PBEsol gives ZrRuRhGa (space group F-43m) a theoretical VBM–CBM gap of 0.0 eV.

HSE06 predicts that CuIn3Sb2Te2 (space group P-4m2) has a theoretical VBM–CBM gap of 0.5 eV.

PBEsol predicts that Sc₂ZrSe₄ (space group Cmmm) has a theoretical VBM–CBM gap of 0.0 eV.

HSE06 gives Ti₂Pt₂GeSi (space group R3m) ((0001)-plane biaxial strain: -1%) a theoretical VBM–CBM gap of 1.6 eV.

GFN1-xTB (tight binding) predicts that BP (space group R-3m) has a theoretical VBM–CBM gap of 1.3 eV. As measured, BP (adamantine, F-43m) has a band gap of 2.0 eV (300 K).

HSE06 gives Sn₃TaSe₆Te₂ (space group P2/m) a theoretical VBM–CBM gap of 0.0 eV.

HSEsol gives pyrite-type NiS₂ (space group Pa-3) a theoretical VBM–CBM gap of 0.0 eV. Experimentally, it has a band gap of 0.5 eV (cubic pyrite, optical spectroscopy).

DD-RSH-CAM gives Mg4Ga2AsPN8 (space group Pm) a theoretical VBM–CBM gap of 4.6 eV.

HSEsol gives HfZrTa₂N₂ (space group Imma) a theoretical VBM–CBM gap of 0.0 eV.

GW (G0W0 from PBE) gives Mg2SSe (space group P-4m2) a theoretical VBM–CBM gap of 4.3 eV.

HISS+SOC predicts that CdZn4Se2Te3 (space group R3m) (-2% uniaxial strain along [1-100]) has a theoretical VBM–CBM gap of 1.1 eV.

HSE06 predicts that Ba₂Br₅ (space group Ibam) (under biaxial strain of -2.25% in the (001) plane, other dimensions fixed) has a theoretical VBM–CBM gap of 0.0 eV.

PBEsol+DMFT predicts that ZnTiO₃ (space group P-1) has a theoretical VBM–CBM gap of 4.1 eV. When ZnTiO3 (R-3) is measured, the band gap is 3.06 eV.

DD-r2SCANH predicts that Na₃TlI₄ (space group Cmmm) has a theoretical VBM–CBM gap of 5.0 eV.

HSE06 predicts that BN (space group F-43m) (uniaxially strained by -1.5% along [111], zero transverse strain) has a theoretical VBM–CBM gap of 5.9 eV. In experiments on unstrained BN (cubic, F-43m), the band gap is 6.4 eV.

r2SCAN+SOC predicts that orthorhombic PtSi (uniaxially strained by -1% along [001]) has a theoretical VBM–CBM gap of 0.0 eV. In experiments on unstrained PtSi (B31, Pnma), the band gap is 0 eV (a metal, no gap).

r2SCAN predicts that Mg₂Si₂As₃P (space group C2) has a theoretical VBM–CBM gap of 1.5 eV.

r2SCAN gives ZrTi2N (space group Cmmm) (on the lattice of ZrTi2O) a theoretical VBM–CBM gap of 0.0 eV.

BLYP gives FeIr₃ (space group R-3m) a theoretical VBM–CBM gap of 0.0 eV.

HSE06 predicts that TaNb₂Mo₂Rh (space group I4mm) (P = 16 GPa) has a theoretical VBM–CBM gap of 0.0 eV.

DD-PBE0 gives Cs₂Rb₃AgO₂Te (space group Pmm2) a theoretical VBM–CBM gap of 3.4 eV.

OFR2 gives Hf₂Nb₂Zn (space group I4/mmm) a theoretical VBM–CBM gap of 0.0 eV.

r2SCAN predicts that MnS₂ (space group R-3m) has a theoretical VBM–CBM gap of 0.2 eV. As measured, MnS2 (Pa-3) has a band gap of 2.0 eV (approximate value quoted from Zhou et al.).

r2SCAN predicts that CdMg₂Te₃ (space group Cc) has a theoretical VBM–CBM gap of 2.4 eV.

HSE06 predicts that Rb2KCl3 (space group P-3m1) (on the lattice of Rb2KBr3) has a theoretical VBM–CBM gap of 5.8 eV.

AM05 predicts that Al₂AsSb (space group P3m1) (P = 0.5 GPa) has a theoretical VBM–CBM gap of 0.3 eV.

PBEsol+D3(BJ) gives Ca3MgCu2 (space group P4/mmm) a theoretical VBM–CBM gap of 0.0 eV.

HSE06 gives Ti2Sn (space group I4/mmm) (on the lattice of Hf2Sn) a theoretical VBM–CBM gap of 0.0 eV.

HSE06 predicts that GeSi₂ (space group I4₁/amd) (P = 1.5 GPa) has a theoretical VBM–CBM gap of 1.1 eV.

PBEsol0 predicts that Li₂MgC₂O₆ (space group R-3m) has a theoretical VBM–CBM gap of 6.0 eV.

MS2 gives zinc-blende AlAs (space group F-43m) (under +4.5% shear between [001] and [110]) a theoretical VBM–CBM gap of 1.5 eV. When unstrained AlAs (F-43m) is measured, the band gap is 2.16 eV (approximate).

GW (G0W0 from HSE06) gives RbCdTlCl6 (space group P312) a theoretical VBM–CBM gap of 5.3 eV.